DFT results

Q: What does EV93 give for SrLa₂O₂F₄ (I4/mmm)?
A: The computed E_g (direct) is 3.345 eV.

Q: What does HLE16 give for GaO (Immm)?
A: The computed E_g (direct) is 2.469 eV.

Q: What does DD-RSH-CAM give for InAl₃Sb₄ (P4̄3m)?
A: The computed E_g (direct) is 1.427 eV.

Task: estimate the evGW0@r2SCAN result for Pb₂ZnI₆ (P3̄1m) (using the Pb₂CdI₆ cell parameters).
Answer: computed E_g (direct) 3.678 eV

Task: estimate the HSE06+D3(BJ) result for SiSbH (R3m).
Answer: computed E_g (direct) 2.493 eV

Q: What does SCAN0 give for Mg3ZnO4 (C2/m)?
A: The computed E_g (direct) is 6.845 eV.

Q: What does HSE06 give for Cs₄H₄TeSSe₂ (Cm)?
A: The computed E_g (direct) is 3.595 eV.

Q: What does B3LYP give for SrMg2As2 (P-3m1)?
A: The computed E_g (direct) is 2.921 eV.

Task: estimate the HSE06 result for GaAl₄As₅ (I4̄m2).
Answer: computed E_g (direct) 2.159 eV

Task: estimate the PBE0 result for CsCaP (P4/nmm) (under an applied pressure of 2 GPa).
Answer: computed E_g (direct) 3.753 eV

Task: estimate the SCAN result for In₃Al₂P₃As₂ (Imm2) (+2% (001) biaxial strain, out-of-plane dimension fixed).
Answer: computed E_g (direct) 0.987 eV

Task: estimate the DD-PBE0 result for TlTaF6 (R-3).
Answer: computed E_g (direct) 9.055 eV

Q: What does GFN1-xTB (tight binding) give for 3C-SiC (F-43m) (-0.5% biaxial strain in the (111) plane)?
A: The computed E_g (direct) is 3.815 eV.
When unstrained SiC (cubic, F-43m) is measured, the smallest direct gap is 6.0 eV (300 K).

Task: estimate the r2SCANh result for CdHg3Te4 (I-42m) (at 1 GPa).
Answer: computed E_g (direct) 0.378 eV

Q: What does mBJ give for GeC (R3̄m) (-1% (0001) biaxial strain)?
A: The computed E_g (direct) is 2.759 eV.

Q: What does HISS+SOC give for ScNaS₂ (R3̄m)?
A: The computed E_g (direct) is 2.685 eV.

Q: What does HSE06 give for high-pressure delta-V₂O₅?
A: The computed E_g (direct) is 2.828 eV.
In the lab, V2O5 (Pmmn) shows a smallest direct gap of 2.3 eV (powder, diffuse reflectance).

Task: estimate the HSE06 result for Sr₄BiTeSBr (I4̄m2).
Answer: computed E_g (direct) 1.713 eV

Q: What does MS2 give for CdHgSe₂ (Cm) (remark: doubtful: the gap is so narrow that the bands may be crossed or inverted)?
A: The computed E_g (direct) is 0.055 eV.

Task: estimate the r2SCAN0 result for In2AlAs2Sb (I-4m2) (at 4.5 GPa).
Answer: computed E_g (direct) 2.007 eV

Task: estimate the GW (G₀W₀@HSE06) result for SrClI (P4/nmm) (using the SrBrI cell parameters).
Answer: computed E_g (direct) 6.077 eV

Task: estimate the DSH result for Li10N3Br (P-6m2).
Answer: computed E_g (direct) 3.594 eV

Q: What does HSE06 give for Cs₂NaInH₆ (Fm3̄m) (under an applied pressure of 4.5 GPa)?
A: The computed E_g (direct) is 3.006 eV.

Q: What does HSE06+D3(BJ) give for BSF (P3m1)?
A: The computed E_g (direct) is 6.019 eV.